compound, symmetry, case, functional, remark, result, experiment
VS2 (vanadium disulfide), "P42/mnm, tetragonal", -, PBEsol+DMFT, -, largest lasting moment of a d shell in the paramagnet 0.459 μB; largest instantaneous moment of a d shell 1.855 μB; mass enhancement of the quasiparticles 1.406, -
K2ZrCu2S4, "C2/m, monoclinic", -, PET-OMat-S (machine-learned potential), -, volume 21.0 Å³/atom, -
Li2Ba2SbBi, "P-6m2, hexagonal", +4.5% shear deformation between [0001] and [11-20], r2SCAN meta-GGA, doubtful, mean electron mass 0.38 m_e, -
Zr3Ir2Cu, "P4/mmm, tetragonal", at the lattice parameters of Zr3Co2Cu, r2SCAN meta-GGA, -, density of states within about 0.2 eV of the Fermi level 0.689 states/eV per atom, -
NbW3C4, Fmm2, -, r2SCAN meta-GGA, -, volume 10.7 Å³/atom, -
BaSnF6 (barium hexafluorostannate), "Fm-3m, cubic", -1.6% equibiaxial strain in (111), DFT (PBEsol), -, mean electron mass 0.72 m_e, -
SrCoS2, "P4/nmm, tetragonal", -, PET-OMat-S (machine-learned potential), without LO-TO splitting, top optical phonon 329 cm-1, -
C6F15P, "R-3, rhombohedral", pressurized to 6 GPa, HSE06+D3, -, volume 10.2 Å³/atom, "C6F15P (R-3) at ambient pressure: volume = 12.85 Å³/atom (100 K, diffraction)"
L11 PtCu, "R-3m, rhombohedral", -, r2SCAN meta-GGA, -, volume 13.6 Å³/atom, -
CoTi2Se4, C2/m, -, PBEsol+SOC, -, "density of states within about 0.2 eV of the Fermi level 0.604 states/eV per atom; largest spin moment on one atom 0.372 μB; largest orbital moment on one atom, in size 0.029 μB", -
B2 RhTi, Pm-3m, -, DFT (PBEsol), -, calculated band gap 0.00 eV, "RhTi (phase not stated): band gap = 0 eV (a metal, no gap)"
Ru6In5Sn, "Cmmm, orthorhombic", -, r2SCAN meta-GGA, -, density of states within about 0.4 eV of the Fermi level 0.929 states/eV per atom, -